Formula  Space group  System  Functional  Remark  Result  observed
ordered Ba0.25Ca0.75O  Cmmm  -  DFT (r2SCAN)  -  average volume per atom 15.8 A^3/atom  -
CrCdO6I  P-31c  spin-unpolarized  DFT (PBEsol)  -  average volume per atom 12.2 A^3/atom  -
alpha-CF4  C2/c  at 3 GPa  HSE06+D3  -  average nearest-neighbor distance 1.323 Å; shortest F–neighbor distance in the first coordination shell 1.322 Å; d_max from F to its first coordination shell 1.323 Å  -
La2SbSe  Fd-3m  -  TM  -  electronic density of states near the Fermi level (within about 0.4 eV) 0.436 states/eV per atom  -
Co2Pt2NiAl5  Amm2  -  DFT (PBEsol)  -  average volume per atom 12.7 A^3/atom  -
PtSSe  I212121  at the lattice parameters of SnSSe  DFT (PBEsol)  -  electronic density of states near the Fermi level (within about 0.2 eV) 0.958 states/eV per atom  -
Sr4PBiO  I4mm  -  MACE-MPA-0+D3(BJ) (machine-learned potential)  -  average volume per atom 28.7 A^3/atom  -
Ag2AuCu5  Amm2  at p = 15 GPa  DFT (r2SCAN)  -  d_max from Cu to its first coordination shell 2.682 Å; dilatation ΔV/V -8.030 %  -
MoCo4Ga3  I4/mmm  -  DFT (PBEsol)  -  volumetric mass density 9.408 g/cm^3; average nearest-neighbor distance 2.484 Å; a 4.087 Å; c 11.43 Å; mean bond length between the Mo site and its 8 nearest neighbours 2.496 Å  -
KGdTe2  R-3m  -  CAM-B3LYP  -  average volume per atom 36.8 A^3/atom  volume = 35.66 Å³/atom (diffraction)
Bi2FeAlO6  P4/mmm  -  PBEsol+SOC  -  calculated Eg 0.00 eV  -
MgMnZn  P4/nmm  -  PET-OMat-S (machine-learned potential)  doubtful: it relaxed to a cell whose proportions differ from the given one's by over 8%; without LO-TO splitting  top zone-centre optical mode 228 cm⁻¹  -
Fe4Pt4Ni  I4/mmm  -  DFT-LDA  -  net magnetic moment μ 1.41 μ_B/atom  -
C7H9NO6S  P-1  at 0.5 GPa  r2SCAN+D3(BJ)  -  average volume per atom 9.0 A^3/atom  C7H9NO6S (P-1) at ambient pressure: volume = 9.66 Å³/atom (293 K, diffraction)
Na3BrI2  Imm2  -  DFT (PBEsol)  without LO-TO splitting  top zone-centre optical mode 169 cm⁻¹  -
Rb2PbGe2Te4  C2/m  -  DFT (PBEsol)  -  formation enthalpy -0.47 eV per atom  -
Co4PtPd2Ni3  P4mm  at p = 20 GPa  hybrid DFT (HSE06)  doubtful: the run may have ended in a false, metastable or unconverged electronic or spin state  electronic density of states near the Fermi level (within about 0.2 eV) 0.489 states/eV per atom; spin polarisation in the vicinity of the Fermi level -53.63 %; max. atomic spin moment ms 2.171 μB  -
Ag8In2Sb  C2/m  -  DFT-LDA  doubtful: it includes the strain energy of another functional's geometry  formation enthalpy 0.10 eV per atom  -
Ba2PbMoO6  C2/m  -  LAK  doubtful  hole effective mass (harmonic mean over directions) 0.411 mₑ  -
In6GaN7  R3  +2.4% strain along [1-100], no Poisson relaxation  GFN1-xTB (tight binding)  -  energy difference ΔE with respect to the unstrained lattice 3.732 meV per atom; σ_uniaxial (tensile > 0) 2.951 GPa  -
Al4SnC2Se  P-6m2  -  hybrid DFT (HSE06)  doubtful: it includes the strain energy of another functional's geometry  formation enthalpy -0.13 eV per atom  -
CSe2  Pa-3  at p = 6 GPa  vdW-DF2  -  calculated Eg 1.68 eV  -
La6CuAgAl6Si4  P-62m  -  TM  -  electronic density of states near the Fermi level (within about 0.4 eV) 0.465 states/eV per atom  -
NpCuAsO  P4/nmm  -  DFT (PBEsol)  -  net magnetic moment μ 0.78 μ_B/atom  -
V6CrFe  Cmmm  at p = 5 GPa  MS2  -  electronic density of states near the Fermi level (within about 0.2 eV) 1.099 states/eV per atom  -
ZrTa2W8  C2/m  -  PET-MAD-S 1.6 (machine-learned potential)  -  bulk elastic modulus 199 GPa  -
Ag3Sn  P63/mmc  -  SevenNet-0 (machine-learned potential)  -  average volume per atom 19.6 A^3/atom  Ag3Sn (Pmmn): volume = 18.49 Å³/atom (diffraction)
Cu2O  P42/mnm  -  TM  doubtful: it includes the strain energy of another functional's geometry  formation enthalpy -0.16 eV per atom  Cu2O (cubic, Pn-3m): formation enthalpy = -166.7 kJ/mol (298 K)
UAsTe  P4/nmm  -  DFT (PBEsol)  -  net magnetic moment μ 0.75 μ_B/atom  UAsTe (I4/mmm): saturation moment per atom = 0.43 μB (magnetization)
ordered Sn0.5Ge0.5O2  Cmmm  -2.4% equibiaxial strain in (100)  DFT (r2SCAN)  -  a 6.509 Å; unit-cell parameter b 6.394 Å; c 2.977 Å; volumetric mass density 6.844 g/cm^3; average nearest-neighbor distance 1.912 Å; shortest Ge–neighbor distance in the first coordination shell 1.885 Å  -
ZrSi  Cmmm  on the lattice of NbSi  LAK  -  electronic density of states near the Fermi level (within about 0.2 eV) 0.436 states/eV per atom; avg. Fermi velocity vF 4.960 10⁵ m/s  -
ordered InP0.25Sb0.75  R3m  -0.75% [0001] uniaxial strain  DFT (PBEsol)  -  calculated Eg 0.00 eV  -